(11-20) GaAl4PSb4 surface (R3m), t_film = 8.5 Å by r2SCAN meta-GGA → theoretical bandgap energy 0.97 eV
stibioclaudetite (SbAsO3) by B3LYP → theoretical bandgap energy 4.80 eV
InGa2Sb3 (I-4m2) by r2SCAN meta-GGA (remark: doubtful: the gap is so narrow that the bands may be crossed or inverted) → theoretical bandgap energy 0.12 eV
W4Te3SSe4 (Pm) by HSE06@PBE → theoretical bandgap energy 1.27 eV
CdCl2 (R-3m) by DFT (PBE) → theoretical bandgap energy 3.46 eV [experimental value: band gap 6.4 eV (single crystal, near-normal-incidence reflectance)]
Ge3H, sheet, with Cl for the outermost H by r2SCAN meta-GGA → theoretical bandgap energy 0.23 eV
(010) Nb2WMo surface (Cmmm), t_film = 9.1 Å by DFT (PBE) → theoretical bandgap energy 0.00 eV
(100) Sr2MgB2O6 surface (C2/m), t_film = 11.8 Å by PBE0@PBE → theoretical bandgap energy 5.58 eV [experimental value: bulk Sr2MgB2O6 (C2/m): optical gap 7.21 eV (single crystal, UV cut-off edge in transmission)]
Mg3ZnO4 (Pm-3m) by DFT (PBEsol) → theoretical bandgap energy 2.19 eV
Ge2SSe (Pmc21), sheet, 3 layers by HSE06 hybrid DFT → theoretical bandgap energy 1.63 eV [experimental value: bulk Ge2SSe (alloy, Pnma): band gap 1.38 eV (polarised absorption and photoreflectance)]
(001) TiO2 surface (Pnma), t_film = 9.1 Å by HSE06 hybrid DFT → theoretical bandgap energy 3.88 eV [experimental value: TiO2 (TiO2(B)): band gap 3.0 eV (n-type)]
NbSeTe (P63mc), sheet, 2 layers by DFT-LDA → theoretical bandgap energy 0.00 eV
As2Se3 (C2/m), sheet, 1 layer by DFT (PBE) → theoretical bandgap energy 0.77 eV [experimental value: bulk As2Se3 (amorphous): optical gap 1.76 eV (298 K, Tauc gap)]
(10-10) hexagonal ZnS surface, t_film = 13.1 Å by optB86b-vdW → theoretical bandgap energy 2.20 eV [experimental value: bulk ZnS (2H, P63mc): band gap 3.91 eV (2 K, gap at Gamma)]
(0001) hcp Ag surface (P63/mmc), t_film = 7.2 Å by SCC-DFTB (tight binding) → theoretical bandgap energy 0.00 eV [experimental value: bulk Ag (Fm-3m): band gap 0 eV (a metal, no gap)]
zinc-blende InAs (F-43m) by PBE+D3 → theoretical bandgap energy 0.00 eV [experimental value: band gap 0.36 eV (cubic, 300 K)]
ZnO (P42/mnm) by HSE06@PBE → theoretical bandgap energy 2.58 eV [experimental value: ZnO (wurtzite, P63mc): band gap 3.35 eV (300 K, direct)]
InAlPSb (P3m1) by HSE06 hybrid DFT → theoretical bandgap energy 0.85 eV
(10-10) Pb3SeTe2 surface (P-3m1), t_film = 3.9 Å by DFT-LDA → theoretical bandgap energy 0.00 eV
InGaSe2 (R3m) by HSE06 hybrid DFT → theoretical bandgap energy 1.14 eV
LiBeAs (P4/nmm) by DFT-LDA → theoretical bandgap energy 0.97 eV
(100) Co2InSb surface (C2/m), t_film = 12.1 Å by DFT (PBEsol) → theoretical bandgap energy 0.00 eV
4H-SnS2 (P63mc), sheet, 3 layers by HSE06 hybrid DFT → theoretical bandgap energy 2.18 eV [experimental value: bulk SnS2 (4-layer polytype, P63mc): band gap 2.22 eV (optical absorption)]
(110) MgSnP2 surface (I-42d), t_film = 6.3 Å by HSE06@PBE → theoretical bandgap energy 1.30 eV